DFT results

According to r2SCAN, orthorhombic CsAgCO3 in Ibca has a cell volume per atom of 18 Å³/atom. At the r²SCAN+rVV10 level, rhombohedral CN in R-3m shows a cell volume per atom of 11 Å³/atom. At the r²SCANh level, trigonal La7YTi8Sb8O48 in P312 shows a cell volume per atom of 13 Å³/atom. At the HSE06 level, MgCN3H3 in P63/m shows a cell volume per atom of 8 Å³/atom. According to r2SCAN, cubic vanadium metal in Pm-3n (without spin polarization) has a cell volume per atom of 14 Å³/atom. In experiments on V (Im-3m), the volume is 13.83 Å³/atom (diffraction). According to r2SCAN, EuPd2Al3 in P6/mmm has a cell volume per atom of 18 Å³/atom. In experiments on EuPd2Al3 (P6/mmm), the volume is 18.41 Å³/atom (diffraction). According to r2SCAN, tetragonal barium samarium iron sulfide BaSm2FeS5 in I4/mcm has a cell volume per atom of 23 Å³/atom. At the r2SCAN level, Y15AlZr16O56 in R-3m shows a cell volume per atom of 13 Å³/atom.